formula & symmetry & system & functional & remark & E_vac − EF [eV] & experimental value \\
\hline
C & R3̄m & free-standing 2D crystal, 3 ML & rev-vdW-DF2 & - & 4.5 & C (graphene, P63/mmc): work function 4.5 eV (monolayer, UPS) \\
MgAg2 & Cmcm & (001) surface, 9.5 Å film & DFT (PBEsol) & doubtful: the k-mesh, or the interpolation on it, may be too coarse & 4.2 & - \\
Ni₃Al₄ & C2/m & (001) facet, 4.6 Å slab & DFT (PBE) & - & 4.4 & - \\
PtSn₄ & Ccce & (110) facet, 5.6 Å slab & DFT (PBEsol) & - & 4.4 & PtSn4 (orthorhombic PtSn4, Ccce): work function 4.7 eV (film, (010) face, photoemission secondary electron cut-off) \\
BiPd & P6₃/mmc & (112̄0) facet, 8.5 Å slab & DFT (PBEsol) & - & 4.4 & - \\
AuAg₃ & R3̄m & (112̄0) facet, 4.3 Å slab & DFT (PBEsol) & - & 4.6 & - \\
D022 ZrAl₃ & - & (100) facet, 7.9 Å slab & DFT-LDA & - & 4.4 & ZrAl3 (phase not stated): work function 3.31 eV (1400 K, approximate) \\
HfTaN₂ & P6̄m2 & (112̄0) facet, 9.0 Å slab & DFT-LDA & - & 3.9 & - \\
body-centered cubic Nb & - & (110) facet, 11.5 Å slab & DFT (PBE) & - & 4.6 & work function 4.63 eV ((110) face) \\
CoCuSi2 & Pmn21 & (010) surface, 10.4 Å film & DFT-LDA & - & 4.8 & - \\
γ-P3N5 & Imm2 & (100) surface, 6.5 Å film & DFT (PBEsol) & - & 6.5 & - \\
HfZrAs₄ & Pmn2₁ & (100) facet, 5.5 Å slab & DFT-LDA & - & 4.8 & - \\
MoN & P63/mmc & (10-10) surface, 9.8 Å film & DFT (PBE) & - & 4.5 & MoN (phase not stated): work function 5.33 eV (capacitor top electrode material) \\
IrSbS & Pmn2₁ & (010) facet, 9.8 Å slab & DFT-LDA & - & 4.6 & - \\
MoCo & P4/mmm & (101) facet, 17.0 Å slab & DFT (r2SCAN) & - & 5.1 & - \\
Be₂Cd₃S₄Te & I4̄m2 & (100) facet, 5.8 Å slab & DFT (PBEsol) & - & 4.1 & - \\